1. C15 Ni2Sc: vdW-DF3-opt2 cell volume per atom 13.4 A^3/atom [expt.: volume = 13.84 Å³/atom (diffraction)]
2. beta-disodium disulfide: BLYP cell volume per atom 23.7 A^3/atom [expt.: Na2S2 (R-3m): volume = 26.23 Å³/atom (diffraction)]
3. CuFeSe2 in P-42m: PBE+U cell volume per atom 23.3 A^3/atom [expt.: CuFeSe2 (P-42c): volume = 21.12 Å³/atom (diffraction)]
4. CrSi in P213: DFT (r2SCAN) cell volume per atom 12.3 A^3/atom [expt.: volume = 12.33 Å³/atom (diffraction)]
5. L12 LuPt3 in Pm-3m: vdW-DF2 cell volume per atom 18.8 A^3/atom [expt.: volume = 16.33 Å³/atom (diffraction)]
6. potassium metasilicate in P21/c: r2SCANh cell volume per atom 16.6 A^3/atom [expt.: volume = 16.80 Å³/atom (diffraction)]
7. Ce7Ni3 intermetallic in P63mc: vdW-DF3-opt2 cell volume per atom 22.8 A^3/atom
8. lutetium nickel borocarbide in I4/mmm: vdW-DF-cx cell volume per atom 10.4 A^3/atom
9. Heusler-type trimanganese silicide: revPBE cell volume per atom 11.4 A^3/atom [expt.: volume = 11.71 Å³/atom (diffraction)]
10. MnP-type palladium monogermanide: vdW-DF3-opt2 cell volume per atom 16.2 A^3/atom [expt.: volume = 15.75 Å³/atom (diffraction)]
11. EuOs4Sb12 in Im-3: r2SCAN0 cell volume per atom 23.6 A^3/atom
12. rock salt lithium bromide: r2SCAN+D4 cell volume per atom 20.3 A^3/atom [expt.: volume = 20.81 Å³/atom (diffraction)]
13. RuGa2 intermetallic in Fddd: DFT-PBE cell volume per atom 14.4 A^3/atom
14. thiospinel CuS4V2: BEEF-vdW cell volume per atom 17.6 A^3/atom
15. Cs2P2Se6Sn in P21/c: PBE0 cell volume per atom 35.6 A^3/atom [expt.: volume = 32.97 Å³/atom (293 K, diffraction)]
16. AsNaS2 in P21/c: revTPSS cell volume per atom 23.8 A^3/atom [expt.: volume = 23.00 Å³/atom (diffraction)]
17. potassium copper gallium selenide K2CuGa3Se6 in C2/c: r2SCAN+D3 cell volume per atom 25.7 A^3/atom [expt.: volume = 26.18 Å³/atom (293 K, diffraction)]
18. antifluorite lithia: PET-MAD (a learned potential that was trained on r2SCAN), at its own relaxed structure and not DFT's cell volume per atom 8.0 A^3/atom [expt.: volume = 8.22 Å³/atom (diffraction)]
19. rock-salt SnTe in Fm-3m: HSE06+D3 cell volume per atom 30.3 A^3/atom [expt.: volume = 31.55 Å³/atom (diffraction)]
20. potassium lead chloride in P21/c: DFT (r2SCAN) (remark: it relaxed far from the starting structure) cell volume per atom 27.9 A^3/atom [expt.: volume = 27.44 Å³/atom (diffraction)]
21. CeP2S7Tl2 in P21/c: PBE+D3 (remark: D3 may have made this false) cell volume per atom 25.2 A^3/atom [expt.: volume = 25.06 Å³/atom (175 K, diffraction)]
22. Rh2Si in Pnma: DFT (LDA) cell volume per atom 12.7 A^3/atom
23. NbAu2 in P6/mmm: PET-OMATPES (a learned potential that was trained on r2SCAN), at its own relaxed structure and not DFT's cell volume per atom 17.3 A^3/atom [expt.: volume = 16.69 Å³/atom (diffraction)]
24. K3YF6 in P21/c: vdW-DF2 cell volume per atom 19.3 A^3/atom